Calculated properties

When Al3AuSc2 in Pmm2, orthorhombic is calculated with PBEsol, the average volume per atom is 18.1 Å3/atom.
When GeSi5 in Imm2, orthorhombic is calculated with MACE-MPA-0 (machine-learned potential), the average volume per atom is 20.9 Å3/atom.
We ran optB86b-vdW on Zr2Y in R-3m, rhombohedral and found that its average volume per atom is 25.1 Å3/atom.
When Na2CaHfTe4 in P2/m (at 2 GPa) is calculated with PET-MAD-S 1.6 (machine-learned potential), the average volume per atom is 28.7 Å3/atom.
We ran PET-OMAD-S (machine-learned potential) on Al3PSb2 in P3m1 (at 1.5 GPa) and found that its average volume per atom is 25.4 Å3/atom.
We ran vdW-DF3-opt1 on GaLiSTe in Cc, monoclinic and found that its average volume per atom is 24.2 Å3/atom.
When AlRbPH in P63mc, hexagonal is calculated with WC, the average volume per atom is 21.3 Å3/atom.
We ran PBEsol on Bi2CuAgS2Te2 in C2, monoclinic and found that its average volume per atom is 28.8 Å3/atom.
We ran HSE06 on PoO2 in Fm-3m, cubic (+2% biaxial strain in the (001) plane) and found that its average volume per atom is 13.7 Å3/atom. When unstrained PoO2 (Fm-3m) is measured, the volume is 15.33 Å³/atom (diffraction).
We ran PBEsol on BaS in R3m and found that its average volume per atom is 31.5 Å3/atom. Experimentally, BaS (Fm-3m) has a volume of 32.58 Å³/atom (diffraction).
We ran GFN1-xTB (tight binding) on SnSi3 in P-3m1, trigonal and found that its average volume per atom is 24.1 Å3/atom.
When TiFeNiAl in F-43m (+4.5% biaxial strain in the (001) plane) is calculated with r2SCAN, the average volume per atom is 13.1 Å3/atom.